CsAlCl4 (Pnma): calculated and measured properties

### Volume
| source | value | notes |
|---|---|---|
| r2SCAN+rVV10 | 31.05 Å³/atom | calculated |
| r2SCAN | 32.78 Å³/atom | calculated |
| HSE06 | 34.63 Å³/atom | calculated |
| PET-OMat-S (machine-learned potential) | 35.41 Å³/atom | calculated |
| PBEsol | 32.06 Å³/atom | calculated |
| measured | 32.35 Å³/atom | diffraction |

### Highest zone-center phonon (calculated without LO-TO splitting)
| source | value | notes |
|---|---|---|
| r2SCAN+rVV10 | 528 cm⁻¹ | calculated |
| measured | 503 cm⁻¹ | Raman |